compound; symmetry; case; functional; remark; result; measured
Cu2 K2 Se1 Te1; No. 99; -; PET-OMAD-S (machine-learned potential); -; heat of formation -0.54 eV/atom; -
Pb1 Si6 Sn1; No. 160; -; revPBE; -; calculated electronic band gap 0.00 eV; -
Nb1 S4 V1; No. 187; -; LDA; -; "density of states N(E) averaged over approximately E_F ± 0.2 eV 0.894 states/eV per atom; spin polarization around the Fermi energy -8.19 %; largest single-site spin moment (m_max) 0.295 μ_B"; -
Au6 K4 S5; No. 157; -; PET-OMat-S (machine-learned potential); -; "isotropic shear modulus μ (Hill approximation) 1.99 GPa; VRH Young's modulus 5.53 GPa; elastic constant C11 13.07 GPa; elastic constant C12 8.97 GPa; elastic constant C13 6.06 GPa; elastic constant C33 8.74 GPa"; -
Ge1 Hf1 Ni1; No. 216; (001) biaxial strain, ε_∥ = +2%, ε_⊥ = 0; GW (G₀W₀@PBE); -; calculated electronic band gap 1.04 eV; -
Co1 Ge4 Ni3; No. 6; -; PBE; -; density of states N(E) averaged over approximately E_F ± 0.2 eV 0.339 states/eV per atom; -
Mo1 N2 V1; No. 123; -; PBEsol; doubtful; "spin polarization around the Fermi energy 8.42 %; largest single-site spin moment (m_max) 0.271 μ_B"; -
Ga1 Sn1 Te2; No. 123; -; PBEsol; without LO-TO splitting; highest phonon wavenumber at q = 0 (without LO–TO splitting) 103 cm^-1; -
Al1 Ga2 N1 P2; No. 156; -; MACE-MPA-0 (machine-learned potential); -; atomic volume 17.8 Å3/atom; -
fluorite cadmium fluoride; No. 225; uniaxial [110] strain of -1.5%; HSE06@PBE; -; calculated smallest valence-to-conduction band gap at the same k-point 5.592 eV; unstrained CdF2 (Fm-3m): smallest direct gap 8.4 eV
Ge4 Ni1 Ru1; No. 166; -; LDA; -; density of states N(E) averaged over approximately E_F ± 0.2 eV 0.504 states/eV per atom; -
ordered MoTe0.75S1.25; No. 8; biaxial ε_∥ = -1.5%, (100) plane; PET-OMat-S+D3(BJ) (machine-learned potential); -; "energy relative to the unstrained structure 6.132 meV/atom; mean biaxial stress (tension positive) -3.347 GPa"; -
NaLaZr2O6; P4/mmm; -; MACE-MPA-0+D3(BJ) (machine-learned potential); -; min. optical phonon freq. at Γ (imag. as negative) -91.45 cm^-1; -
Cd1 Pt1 Sc2 Zn2; No. 38; +3.6% [100]/[010] shear strain; PBEsol; -; "average nearest-neighbor distance ⟨d_NN⟩ 2.673 Å; shortest Zn–neighbor distance in the first coordination shell 2.557 Å; distance from zinc to the furthest atom in its first coordination sphere 3.197 Å"; -
antimony triiodide (SbI3); No. 173; -; PET-OMat-S+D3(BJ) (machine-learned potential); -; atomic volume 40.5 Å3/atom; SbI3 (R-3): volume 42.20 Å³/atom (diffraction)
Co3 Ge2 S2; No. 166; [0001] axis strained by +2.4%, remaining dimensions unchanged; PBEsol; -; "average nearest-neighbor distance ⟨d_NN⟩ 2.253 Å; shortest Co–neighbor distance in the first coordination shell 2.132 Å; distance from cobalt to the furthest atom in its first coordination sphere 2.132 Å"; -
CsCl-type TiZn; -; -; PBE; -; atomic volume 15.5 Å3/atom; -
N3 Nb1 Ta2; No. 189; 8 GPa; PET-MAD-S 1.6 (machine-learned potential); -; atomic volume 11.1 Å3/atom; -
rutile TiO2; P42/mnm; -; PBE; -; calculated electronic band gap 1.89 eV; band gap 3.0 eV (rutile)
K1 Sn2; No. 227; -; SevenNet-0 (machine-learned potential); -; K_0 31 GPa; -
Hg2 S1 Se1 Te2 Zn2; No. 25; -; SCAN; doubtful: the gap is so narrow that the bands may be crossed or inverted; calculated smallest valence-to-conduction band gap at the same k-point 0.038 eV; -
ordered Sn0.25Si0.75O2; No. 5; -; HSE03; -; calculated smallest valence-to-conduction band gap at the same k-point 5.009 eV; -
O6 S1 W1; No. 99; -; LDA+U; doubtful: it relaxed to a cell whose proportions differ from the given one's by over 8%; conduction-band effective mass 2.10 mₑ; -
cubic SrTiO3; Pm-3m; -; GW (G₀W₀@LDA); -; calculated electronic band gap 3.27 eV; band gap 3.2 eV (cubic perovskite)